DFT results

DFT (PBE) gives rhombohedral CdZnSe2 (R3m, rhombohedral) an a-axis lattice constant of 4.211 Å, a c-axis lattice parameter of 20.80 Å, a calculated density of 5.234 g cm⁻³, a mean distance to the closest neighbouring atom of 2.534 Å and a minimum distance from Cd to any other atom of 2.642 Å.
r2SCAN meta-GGA gives triclinic Na4CuPdF8 (P-1, triclinic) (-1.2% biaxial strain in the (001) plane) an a-axis lattice constant of 3.249 Å, a unit cell dimension b of 5.673 Å, a c-axis lattice parameter of 9.437 Å, a calculated density of 3.961 g cm⁻³, a mean distance to the closest neighbouring atom of 2.025 Å and a minimum distance from F to its nearest neighbors of 1.899 Å.
MACE-MPA-0 (machine-learned potential) gives tetragonal HfZr3O8 (I-42m, tetragonal) a heat of formation of -3.54 eV/atom.
DFT (PBE) predicts that monoclinic HfZrTi2O8 (Pm, monoclinic) (+2% uniaxial strain along [001], other dimensions held) has a mean distance to the closest neighbouring atom of 1.909 Å, a minimum distance from Hf to its nearest neighbors of 1.945 Å and a longest center-to-vertex distance in the Hf coordination polyhedron of 2.169 Å.
HSEsol predicts that Ag3CuCl4 (R-3m) has a calculated VBM–CBM gap of 1.63 eV.
BKS (force field) predicts that alpha-quartz SiO2 (P3121) (-1% biaxial strain in the (0001) plane) has a mean atomic volume of 12.5 Å^3/atom. Experiment gives unstrained SiO2 (P3221) a volume of 12.56 Å³/atom (diffraction).
DFT (PBEsol) predicts that RuO2 (P42/mnm) (at 3 GPa) has an a-axis lattice constant of 4.449 Å, a c-axis lattice parameter of 3.088 Å, a calculated density of 7.231 g cm⁻³, a mean distance to the closest neighbouring atom of 1.926 Å and a minimum distance from Ru to any other atom of 1.926 Å. Experiment gives RuO2 (P42/mnm) at ambient pressure a density of 7.05 g/cm³. Experiment gives RuO2 (tetragonal, P42/mnm) at ambient pressure a = 4.51, c = 3.11 Å.
PBEsol+D3(BJ) gives orthorhombic Mg5ZnO6 (Cmmm, orthorhombic) (at 4 GPa) a hole conductivity effective mass (directional harmonic mean) of 0.805 m0.
DFT (PBE) predicts that beta-cobalt (remark: doubtful) has a mean atomic volume of 10.3 Å^3/atom. Measurements on Co (Fm-3m) find a volume of 11.13 Å³/atom (diffraction).
DFT (PBEsol) gives hexagonal germania (-1.5% uniaxial strain along [1-100]) an a-axis lattice constant of 4.937 Å, a c-axis lattice parameter of 5.705 Å, a calculated density of 4.287 g cm⁻³, a mean distance to the closest neighbouring atom of 1.752 Å, a minimum distance from Ge to its nearest neighbors of 1.751 Å and a longest center-to-vertex distance in the Ge coordination polyhedron of 1.758 Å. In the lab, unstrained GeO2 (hexagonal quartz-like, P3121) shows a density of 4.28 g/cm³. In the lab, unstrained GeO2 (quartz type, P3121) shows a = 4.972, c = 5.648 Å.
PET-OMAD-S (machine-learned potential) gives monoclinic YScGa2N4 (Cm, monoclinic) (at 3 GPa) a mean atomic volume of 11.2 Å^3/atom.
DFT (PBE) gives tetragonal Ba2HgZnO4 (P4/mmm, tetragonal) (+2% biaxial strain in the (001) plane, other dimensions held) a lowest optical phonon frequency at Γ (imaginary shown as negative) of 38.43 cm⁻¹.
PBE+U predicts that CoGaO3 (Cmcm) has an a-axis lattice constant of 3.135 Å, a unit cell dimension b of 5.558 Å and a c-axis lattice parameter of 12.04 Å.
DFT (PBEsol) gives hexagonal AsTe (P6_3/mmc, hexagonal) (started as NiAs type) a mean atomic volume of 25.0 Å^3/atom.
PET-OMat-S (machine-learned potential) gives orthorhombic PtPdGeSi (Pmn2_1, orthorhombic) a lowest optical phonon frequency at Γ (imaginary shown as negative) of 55.11 cm⁻¹.
rigid-ion Morse (force field) gives orthorhombic GeSi2O6 (C222, orthorhombic) (+1% biaxial strain in the (001) plane) a mean atomic volume of 15.0 Å^3/atom.
SevenNet-l3i5 (machine-learned potential) gives rhombohedral potassium bismuthate (R-3c, rhombohedral) a lowest optical phonon frequency at Γ (imaginary shown as negative) of 42.75 cm⁻¹.
DFT (PBE) gives NiCuAl2 (P4/mmm) (+1.5% biaxial strain in the (001) plane) an a-axis lattice constant of 2.972 Å, a c-axis lattice parameter of 5.801 Å, a calculated density of 5.711 g cm⁻³, a mean distance to the closest neighbouring atom of 2.536 Å, a minimum distance from Al to its nearest neighbors of 2.518 Å and a longest center-to-vertex distance in the Al coordination polyhedron of 3.027 Å.
r2SCAN+rVV10 predicts that BaFe4Sb12 (Im-3) (remark: doubtful) has an electronic DOS in a window of about ±0.4 eV centered on the Fermi energy of 0.378 states/eV per atom and an electron spin polarization in an energy window around E_F of -82.86 %.
PET-MAD-S 1.6 (machine-learned potential) gives tetragonal BaMg2Pb (P4/mmm, tetragonal) a Voigt–Reuss–Hill shear modulus of 13.77 GPa, a modulus of elasticity (Hill average) of 35.40 GPa, an elastic stiffness constant C11 of 33.75 GPa, an elastic stiffness constant C12 of 20.40 GPa, an elastic stiffness constant C13 of 24.10 GPa and an elastic stiffness constant C33 of 49.22 GPa.
r2SCAN+rVV10 predicts that monoclinic Sn2PtS3Se3 (Cm, monoclinic) (+1.6% biaxial strain in the (001) plane) has a mean atomic volume of 23.5 Å^3/atom.
DFT (PBEsol) gives triclinic In8SnSiO16 (P-1, triclinic) (at 6 GPa) an a-axis lattice constant of 6.378 Å, a unit cell dimension b of 6.336 Å, a c-axis lattice parameter of 8.503 Å, a calculated density of 6.721 g cm⁻³, a mean distance to the closest neighbouring atom of 1.982 Å and an average of the 2 shortest interatomic distances from the Sn site of 1.986 Å.
PET-MAD-S 1.6 (machine-learned potential) predicts that trigonal PbMg2Se3 (P-3m1, trigonal) has a heat of formation of -1.17 eV/atom.
DFT (PBE) predicts that orthorhombic PbSi2Ge3 (F222, orthorhombic) has an electronic DOS in a window of about ±0.4 eV centered on the Fermi energy of 0.130 states/eV per atom and an energy relative to the C222 ordering of 0.250 meV atom⁻¹.